Calculated properties

compound & symmetry & case & theory & remark & result & measured \\
\hline
NaTl-type GaLi & - & biaxial ε$_{∥}$ = -1%, (001) plane & vdW-DF2 & without LO-TO splitting & ω$_{max}$(Γ) 296 cm⁻¹ & - \\
D022 TiAl3 & I4/mmm & - & LDA & - & volume per atom 15.0 A^3/atom & - \\
AlCuTi$_{2}$ & No. 156 & - & PBEsol & - & C$_{13}$ 73.35 GPa; C$_{33}$ 255.9 GPa; C$_{44}$ 60.26 GPa; Drude plasma energy ħω_p averaged over directions 2.842 eV; intraband plasma frequency ω$_{p}$ (E ∥ ab) 3.318 eV; ħω_p,c 1.491 eV & - \\
cubic BP & - & - & HSE06@PBE & - & computed band gap E$_{g}$ 1.97 eV & band gap 2.1 eV (zincblende, 300 K) \\
gamma-LiBO$_{2}$ & - & +1.5% (001) biaxial strain, out-of-plane dimension fixed & PW91 & - & total energy per atom referenced to zero strain 3.154 meV atom⁻¹; mean in-plane stress (negative in compression) 5.063 GPa & - \\
CaO & - & - & PBEsol & doubtful & a 4.776 Å; mean distance to the closest neighbouring atom 2.388 Å & a = 4.81 Å (cubic, powder, 298 K, X-ray diffraction) \\
La$_{2}$S$_{3}$ & No. 164 & - & PBEsol & - & bulk modulus 62 GPa & - \\
tetragonal InTlSe$_{2}$ & No. 140 & - & PBEsol & - & C$_{33}$ 78.82 GPa; C$_{44}$ 12.92 GPa; isotropic Poisson ratio (VRH) 0.288; polycrystalline longitudinal sound velocity 2.615 km s⁻¹; v$_{t}$ (polycrystal) 1.426 km s⁻¹; θ$_{D}$ from the mean sound velocity 157.5 K & C33 83.54 GPa (single crystal, ultrasonic pulse-echo overlap), C44 11.88 GPa (single crystal, ultrasonic pulse-echo overlap) \\
Sr$_{2}$NCl & No. 166 & - & PBEsol & without LO-TO splitting & ω$_{max}$(Γ) 388 cm⁻¹ & - \\
CdZnS2 & P-4m2 & +2.4% biaxial strain in the (001) plane, other dimensions held & PET-OMAD-S+D3(BJ) (machine-learned potential) & - & lowest optical phonon frequency at Γ (imaginary shown as negative) 72.37 cm⁻¹ & - \\
AlLiSi & No. 216 & - & PBEsol+D3(BJ) & - & volume per atom 16.6 A^3/atom & volume 17.38 Å³/atom (diffraction) \\
bcc V & - & - & PET-OMAD-S (machine-learned potential) & - & C$_{11}$ 214.1 GPa; C$_{12}$ 136.2 GPa; C$_{44}$ -5.28 GPa & C11 230 GPa (bcc, single crystal), C12 120 GPa (single crystal, 298 K), C44 43 GPa (bcc, single crystal, 300 K, adiabatic) \\
brucite MgH2O2 & P-3m1 & +1% uniaxial strain along [11-20] & HSE06 & - & computed band gap E$_{g}$ 6.36 eV & - \\
Mo$_{2}$Ta & No. 139 & - & PBE & - & formation energy per atom -0.17 eV per atom & - \\
MgO & - & - & revPBE+D3(BJ) & - & electron effective mass m* 0.35 m0 & - \\
NaSbF$_{6}$ & No. 225 & under 2.5 GPa & PBEsol & - & Voigt–Reuss–Hill shear modulus 12.33 GPa; VRH-averaged elastic modulus E 33.54 GPa; C$_{11}$ 101.9 GPa; C$_{12}$ 9.05 GPa; C$_{44}$ 2.76 GPa & - \\
rock-salt NbC & No. 225 & +1.5% uniaxial strain parallel to [001] & PW91 & - & average DOS within approximately ±0.2 eV of the Fermi level 0.368 states/eV per atom; ⟨v$_{F}$⟩ 8.044 10⁵ m/s & - \\
B2 ZnY & No. 221 & +1.5% uniaxial strain parallel to [001] & r2SCAN & without LO-TO splitting & ω$_{max}$(Γ) 147 cm⁻¹ & - \\
ordered Sc$_{0.5}$Ga$_{0.5}$N & No. 166 & - & r2SCAN+rVV10 & - & direction-averaged hole mass m$_{h}$ (harmonic mean) 0.637 m0 & - \\
MgHgSeTe & R3m & - & PBEsol & - & computed band gap E$_{g}$ 0.23 eV & - \\
CoV$_{3}$ & No. 223 & - & PW91 & doubtful & average DOS within approximately ±0.2 eV of the Fermi level 0.804 states/eV per atom & - \\
GaAs & - & under 2 GPa & r2SCAN & - & volume per atom 22.2 A^3/atom & GaAs (F-43m) at ambient pressure: volume 22.59 Å³/atom (diffraction) \\
ZrGeC$_{2}$ & No. 160 & - & PBEsol & - & bulk modulus 151 GPa & - \\
ZnSiN$_{2}$ & No. 156 & biaxial ε$_{∥}$ = -2%, (0001) plane & HSE06@PBE & - & computed smallest direct gap 2.378 eV & - \\